Calculated properties

compound & space group & experimental value & functional & remark & result \\
\hline
hexagonal LaHg2 & P6/mmm & volume = 25.83 Å³/atom (diffraction) & DFT (PBEsol) & - & V/N 25.3 Å^3/atom \\
PtNiSi3 & P3m1 & - & SCAN & doubtful: it includes the strain energy of another functional's geometry & formation energy per atom -0.32 eV atom⁻¹ \\